[DFT-LDA] TaNb₂C₃ (#71), biaxially strained by +2% in the (001) plane: calculated band gap = 0.00 eV
[HSE06 hybrid DFT] antiperovskite Sr₃SnO: calculated band gap = 0.20 eV
[B3LYP] SrMnBi₂ (#119), uniaxial strain ε = +0.75% along [110] (remark: doubtful: the step to a band edge, which was taken from another method's bands, may not hold here): calculated band gap = 1.03 eV
[r2SCAN0] stannite Cu₂HgSnSe₄ (#121): calculated band gap = 1.13 eV [experimental value: band gap = 0.17 eV (tetragonal)]
[LAK] GaAlNSb (#160), under 4 GPa pressure: calculated band gap = 0.00 eV
[r2SCAN meta-GGA] Pb2SnZrO6 (P4/mmm): calculated band gap = 2.96 eV
[DFT (PBEsol)] Sn₃GeO₈ (#12), biaxially strained by -1.5% in the (001) plane: calculated band gap = 1.12 eV
[DFT (PBEsol)] NaBiSe₂ (#166): calculated band gap = 1.04 eV
[HSE03] CdSnS₂ (#99): calculated band gap = 0.00 eV
[r2SCAN+D3(BJ)] CuAsBr₄ (#12): calculated band gap = 0.34 eV
[r2SCAN+rVV10] BaSrMg₄ (#186): calculated band gap = 0.00 eV
[r2SCAN meta-GGA] MgSn₅O₆ (#8), uniaxial strain ε = +0.8% along [010]: calculated band gap = 1.13 eV
[DFT (PBEsol)] Sr2TiMoO6 (Fm-3m): calculated band gap = 0.00 eV
[HSE06@PBE] Ga₃P₂As (#156), under 6 GPa pressure: calculated band gap = 1.88 eV
[GW (G0W0 from PBEsol)] PbSiC₂ (#156), biaxially strained by -1% in the (0001) plane: calculated band gap = 1.11 eV
[LAK] Al7N2P3As2 (Imm2), +3% uniaxial strain along [001], other dimensions held: calculated band gap = 0.70 eV
[RPBE] Hg₂Zn₂S₃Se (#6), with the lattice vectors of Cd₂Zn₂S₃Se: calculated band gap = 0.41 eV
[GW (G0W0 from PBE)] ScGaY₂N₄ (#111): calculated band gap = 1.26 eV
[HSE06 hybrid DFT] Ti₂W₂MoS₁₀, freestanding sheet: calculated band gap = 0.46 eV
[DFT (PBEsol)] lithium niobite (LiNbO₂), biaxially strained by +1% in the (112̄0) plane: calculated band gap = 1.56 eV
[HSE06@PBE] BaSrZr₂O₆ (#25), uniaxial strain ε = -3% along [100]: calculated band gap = 5.27 eV
[optB88-vdW] SrPbSbI (R3m): calculated band gap = 1.27 eV
[rev-vdW-DF2] clinoenstatite-type MgGeO₃, under 3 GPa pressure: calculated band gap = 2.45 eV [experimental value: MgGeO3 (Pbca) at ambient pressure: optical gap = 5.68 eV (polycrystal, 295 K, diffuse reflectance)]
[GFN1-xTB (tight binding)] SnSi₄Ge₅ (#160), biaxially strained by +2% in the (112̄0) plane: calculated band gap = 0.00 eV
[DFT (PBEsol)] Ta₂NbN₃ (#143), uniaxial strain ε = -0.8% along [112̄0]: calculated band gap = 0.00 eV
[LDA+U] CSi₃O₈ (#5): calculated band gap = 6.18 eV
[r2SCAN+D3(BJ)] W2Mo2SSe7 (Pm), +1.5% biaxial strain in the (001) plane: calculated band gap = 0.89 eV
[PBE+D3] Na2La2SbCl5 (I4/mmm), at 2 GPa: calculated band gap = 0.00 eV
[LDA (VWN)] Mg₂CdZnO₄ (#123): calculated band gap = 0.17 eV
[HSE06 hybrid DFT] Sn₄S₇Se (#156): calculated band gap = 1.26 eV
[HSE06 hybrid DFT] TiSi₂N₄ (#160): calculated band gap = 2.92 eV
[vdW-DF] Bi₂S₃, freestanding sheet: calculated band gap = 1.17 eV